Computed values

With r2SCAN meta-GGA, we obtain for Ti2Ta2AlC3 (P63/mmc) a V/N of 12.5 Å³ per atom.
With r2SCAN meta-GGA, we obtain for Sc₆Mg₂N (Fm3̄m) a V/N of 21.2 Å³ per atom.
When Ti5Si3 (P63/mcm) is measured, the volume is 15.57 Å³/atom (diffraction). With r2SCAN meta-GGA, we obtain for Ti5Si3 (P63/mcm) a V/N of 15.3 Å³ per atom.
With r2SCAN meta-GGA, we obtain for Ti₅SnN₂ (Cmmm) a V/N of 13.9 Å³ per atom.
Calculations on TiNi₃PtAl (I4/mmm) with r2SCAN meta-GGA yield a V/N of 12.4 Å³ per atom.
Calculations on NiZnAl2 (P42/mnm) with r2SCAN meta-GGA yield a V/N of 14.9 Å³ per atom.
Calculations on V₅CuB₆ (Amm2) with r2SCAN meta-GGA yield a V/N of 8.9 Å³ per atom.
When MgPd (Pm-3m) is measured, the volume is 15.19 Å³/atom (diffraction). Calculations on MgPd (P4/mmm) with r2SCAN meta-GGA yield a V/N of 15.7 Å³ per atom.
With r2SCAN meta-GGA, we obtain for Sr₂BeSi₂O₇ (C2/c) a V/N of 12.4 Å³ per atom.
Calculations on Rb₃LiGe₉ (P4) with r2SCAN meta-GGA yield a V/N of 34.9 Å³ per atom.
With r2SCAN meta-GGA, we obtain for TiTa₂GeC₂ (P6₃/mmc) a V/N of 12.8 Å³ per atom.
With r2SCAN meta-GGA, we obtain for BaCuAlSi₂S₇ (P3₁) a V/N of 22.0 Å³ per atom.
Calculations on LaY2BiTa2O12 (C2/c) with r2SCAN meta-GGA yield a V/N of 13.1 Å³ per atom.
With r2SCAN meta-GGA, we obtain for NbW₉ (P2/m) a V/N of 16.1 Å³ per atom.
Calculations on RaNdFe₂O₅ (P4/mmm) with r2SCAN meta-GGA yield a V/N of 13.5 Å³ per atom.
Calculations on HfTi₃Fe₄Sb₄ (P4̄3m) with r2SCAN meta-GGA yield a V/N of 18.3 Å³ per atom.
Calculations on La₂CBr (R3̄m) with r2SCAN+rVV10 yield a V/N of 24.7 Å³ per atom.
Calculations on HfTi₃O (Pm3̄m) with DFT (PBEsol) yield a V/N of 14.6 Å³ per atom.
Calculations on ZnIn5Zr2O12 (R3) with r2SCAN meta-GGA yield a V/N of 12.7 Å³ per atom.
When V6C5 (P3112) is measured, the volume is 9.79 Å³/atom (diffraction). Calculations on V₆C₅ (P3₁12) with r2SCAN meta-GGA yield a V/N of 9.7 Å³ per atom.
With r2SCAN meta-GGA, we obtain for TiTaC (Imma) a V/N of 13.4 Å³ per atom.
With r2SCAN+rVV10, we obtain for Cd₃InNS₃ (Pmn2₁) a V/N of 22.4 Å³ per atom.
With r2SCAN meta-GGA, we obtain for Ti₈Ga₄N (P4/mmm) a V/N of 15.1 Å³ per atom.
Experimentally, MoAl3 (Cm) has a volume of 15.11 Å³/atom (diffraction). Calculations on MoAl3 (Immm) with r2SCAN meta-GGA yield a V/N of 15.0 Å³ per atom.
With r2SCAN meta-GGA, we obtain for Hf₂IrZn (Fm3̄m) a V/N of 17.6 Å³ per atom.
With r2SCAN meta-GGA, we obtain for W3Mn2Al (P-3m1) a V/N of 14.7 Å³ per atom.
Experimentally, Ni3P (I-4) has a volume of 10.98 Å³/atom (diffraction). Calculations on nickelphosphide (Ni₃P) with r2SCAN meta-GGA yield a V/N of 10.6 Å³ per atom.
Calculations on Ca₄Sn₃Ge (Pmm2) with DFT (PBEsol) yield a V/N of 28.0 Å³ per atom.
With r2SCAN meta-GGA, we obtain for LiSi₂N₃ (P3₁) a V/N of 9.6 Å³ per atom.
Calculations on NaSr₂CuTi₂Ta₂O₁₂ (P4₂/n) with r2SCAN meta-GGA yield a V/N of 11.7 Å³ per atom.
With DFT (PBEsol), we obtain for Zr₆Re₆AlSi₅ (P6̄2m) a V/N of 15.9 Å³ per atom.
With r2SCAN meta-GGA, we obtain for CuBeAlSi₂S₇ (P6₁) a V/N of 21.4 Å³ per atom.